Calculated properties

| Crystal | Symmetry | Case | Theory | Result | experiment |
|---|---|---|---|---|---|
| Gd2CuO4 | I4/mmm | -2.4% uniaxial strain along [100] | HSE06 | computed band-gap energy 0.00 eV | unstrained Gd2CuO4 (I4/mmm): band gap 1.41 eV (powder, diffuse reflectance) |
| MgGeO3 ilmenite | - | +1% uniaxial strain along [0001] | PBEsol | mean atomic volume 9.8 Å³/atom | unstrained MgGeO3 (R-3): volume 9.67 Å³/atom (diffraction) |
| MoPt3Cu2 | P4/mmm | -0.5% biaxial strain in the (001) plane | PBEsol | computed band-gap energy 0.00 eV | - |
| tetragonal WO3 | P4/ncc | +3.6% uniaxial strain along [100], other dimensions held | optB88-vdW | computed minimum vertical band gap 0.401 eV | unstrained WO3 (P21/c): smallest direct gap 3.5 eV (direct optical gap, photoelectrochemical) |
| Zr2PtNiSi4 | Pm | - | r²SCAN | shortest bond length from Ni to its first coordination sphere 2.377 Å; longest Ni–neighbour distance in the first coordination sphere 2.514 Å | - |
| SnPb2TeO4Br2 | Amm2 | -1.2% biaxial strain in the (100) plane | PBEsol | mean atomic volume 19.2 Å³/atom | - |
| NaPb4Ta3O12 | Im-3m | - | r²SCAN | E_f -2.23 eV atom⁻¹ | - |
| khatyrkite (Al2Cu) | - | -0.75% uniaxial strain along [100] | LDA | computed band-gap energy 0.00 eV | unstrained Al2Cu (Al2Cu type, I4/mcm): band gap 0 eV (a metal, no gap) |
| Cu3GeTe2 | P63/mmc | - | optB88-vdW | DOS near EF (about ±0.4 eV) 0.327 states/eV per atom | - |
| FeNi7 | P-6m2 | - | PBEsol | computed band-gap energy 0.00 eV | - |
| Ag3Pd2Sn | C2 | at 10 GPa | r²SCAN | mean atomic volume 15.9 Å³/atom | - |
| IrPt4Al5 | P4/mmm | on the lattice of IrCo4Al5 | HSE06 | computed band-gap energy 0.00 eV | - |